{"formula": "PbMg₇Zn₅₆O₆₄", "sg": "Cm, monoclinic", "xc": "r²SCAN", "net spin moment [Bohr magnetons per atom]": 0.00}
{"formula": "BaIr₃Ga₂", "sg": "P6/mmm, hexagonal", "xc": "r²SCAN", "B_0 [GPa]": 155}
{"formula": "Bi₂In₄S₉", "sg": "P2₁/m, monoclinic", "xc": "HSE06 with spin-orbit coupling where it matters, at 300 K", "valence-band DOS effective mass m_d* from HSE06 [m0]": 3.00}
{"formula": "Ruddlesden-Popper Sr₃Mo₂O₇", "xc": "GGA-PBEsol", "volume per atom [Å³ per atom]": 13.2}
{"formula": "Cs2CuNbSe4", "sg": "Fddd", "xc": "G0W0 from r2SCAN", "calculated G0W0 band gap [eV]": 2.80}
{"formula": "rhombohedral Sb", "sg": "R-3m", "case": "(01-15) surface", "xc": "rev-vdW-DF2", "surface energy [J/m²]": 0.41}
{"formula": "matlockite-type BaBrF", "sg": "P4/nmm, tetragonal", "xc": "r2SCAN+rVV10", "B_0 [GPa]": 45, "observed": "bulk modulus 42.5 GPa (Brillouin scattering and ultrasonic)"}
{"formula": "Ti6Nb17MoO36", "sg": "P1", "xc": "r²SCAN", "remark": "the magnetic order is undecided", "net spin moment [Bohr magnetons per atom]": 0.02}
{"formula": "A-type La₂O₃", "xc": "r2SCAN+rVV10", "elongation of the crystal's equilibrium form": 1, "equilibrium morphology flatness": 1.06, "surface area fraction of the dominant form on the equilibrium crystal shape [%]": 61, "surface energy weighted by Wulff facet area fractions [J/m²]": 1.00, "energy of formation of a 5 nm nanocrystal [eV/atom]": -3.602, "sphericity of the Wulff shape": 0.896}
{"formula": "Pb₂MgReO₆", "sg": "Fm3̄m, cubic", "xc": "r²SCAN", "E_f [eV/atom]": -1.80}
{"formula": "BaMg6O(AsO4)4", "sg": "R-3m", "case": "(11-26) surface", "xc": "r²SCAN", "remark": "perhaps lowered by a distortion", "surface energy [J/m²]": 0.58}
{"formula": "Ti20Ta4C12N", "sg": "P-3m1", "xc": "r²SCAN", "volumetric mass density [g/cm^3]": 6.37, "cohesive energy (E_coh) [eV/atom]": 6.80, "total density of states (TDOS) at E_F [per eV per atom]": 0.50}